{"compound": "ScZrN2", "space_group": "#166", "method": "r²SCAN with the coupling to phonons", "electronic specific heat coefficient γ calculated with r2SCAN [mJ/(mol K²)]": 3.46}
{"compound": "MgAl2S4", "space_group": "Cmcm", "measured": "MgAl2S4 (Pnma): optical gap 4.33 eV (at 13 K, by optical absorption, on a single crystal)", "method": "HSE06 hybrid DFT", "calculated Eg [eV]": 4.08}
{"compound": "PbPtO2", "space_group": "#63", "method": "r2SCAN meta-GGA", "atomic volume [Å3/atom]": 18.8}
{"compound": "Ta5As4", "space_group": "I4/m", "method": "r²SCAN+rVV10, from the Fermi surface", "⟨ωp⟩ [eV]": 2.71}
{"compound": "CaHf5TiTaCo7Sb8", "space_group": "#160", "system": "temperature: 300", "method": "Boltzmann equation in PET-MAD, on a structure that the potential relaxed and DFT didn't", "relative coherence contribution to the lattice thermal conductivity at 300 K (BTE, machine-learned potential) [%]": 4.06, "fraction of the scattering of heat-carrying phonons arising from four-phonon (4ph) processes at 300 K in a Boltzmann transport calculation with a machine learning interatomic potential (MLIP) [%]": 2.9, "phonon mean free path at 50% cumulative lattice thermal conductivity at 300 K (BTE, machine-learning potential) [nm]": 42.7, "κL along a at 300 K (MLIP, BTE) [W/(m K)]": 8.00, "MLIP-based phonon thermal conductivity in the b direction at 300 K from Boltzmann transport theory [W/(m K)]": 8.00, "c-axis κ_lat at 300 K from Boltzmann transport with a machine-learned force field [W/(m K)]": 2.55}
{"compound": "Ag2BeSiO4", "space_group": "#7", "method": "HSE06 hybrid DFT", "electron density-of-states effective mass (HSE06) [mₑ]": 0.44, "HSE06 Fermi surface complexity factor for electrons": 1, "minimum eigenvalue of the electron effective mass tensor at the HSE06 level [mₑ]": 0.38, "maximum eigenvalue of the electron effective mass tensor at the HSE06 level [mₑ]": 0.51, "assured electron complexity factor (HSE06)": 1, "assured conduction-band density of states effective mass at the HSE06 level [mₑ]": 0.44}
{"compound": "ZnMo3O7", "space_group": "#146", "method": "r²SCANh", "clamped-ion dielectric permittivity ε(∞)": 7.14, "wavenumber of the lowest optical phonon at the Γ point [cm⁻¹]": 183, "wavenumber of the highest vibrational mode at the Brillouin zone center with TO–LO splitting [cm⁻¹]": 843}
{"compound": "Mg2W3O8", "space_group": "#186", "system": "temperature: 300", "method": "r2SCAN meta-GGA", "largest eigenvalue of κ_lat (r2SCAN, phonon BTE, T = 300 K) [W/(m K)]": 23.98, "isotropic average of the lattice thermal conductivity tensor at 300 K without isotopic disorder (phonon Boltzmann equation, r2SCAN meta-GGA) [W/(m K)]": 20.16, "relative weight of four-phonon processes in the scattering of heat-conducting phonons at 300 K (r2SCAN Boltzmann transport) [%]": 1.7, "MFP below which phonons contribute 50% of κ_lat at 300 K (r²SCAN, BTE) [nm]": 104.3, "r2SCAN phonon thermal conductivity in the a direction at 300 K from Boltzmann transport theory [W/(m K)]": 23.98, "κL along b at 300 K (r2SCAN, phonon BTE) [W/(m K)]": 23.98}
{"compound": "MgPdF6", "space_group": "R-3", "method": "r2SCAN meta-GGA", "E_form [eV per atom]": -2.38}
{"compound": "Ca2VO4", "space_group": "#55", "method": "r²SCAN+U", "density ρ [g/cc]": 3.89, "energy above the lowest-energy combination of other phases [meV per atom]": 24}
{"compound": "aluminum vanadate (AlVO4)", "space_group": "#2", "method": "a fit to the RPA's screening (on r²SCAN's bands)", "range-separation parameter μ [Å⁻¹]": 1.37}
{"compound": "ordered PtSe0.2S0.8", "space_group": "#84", "system": "temperature: 300", "method": "Boltzmann equation in r²SCAN", "mean κ_lat at T = 300 K obtained by solving the phonon Boltzmann equation with r2SCAN force constants [W/(m K)]": 47.19, "worst-direction phonon thermal conductivity kph at 300 K (Boltzmann transport, r2SCAN) [W/(m K)]": 44.74, "ratio of κL in the most conductive direction to that in the least conductive at 300 K (Boltzmann transport, r²SCAN)": 1.08, "mean relative phonon linewidth at 300 K (BTE, r2SCAN) [%]": 0.25, "coherence fraction κC/(κP + κC) at 300 K from r2SCAN BTE calculations [%]": 0.63}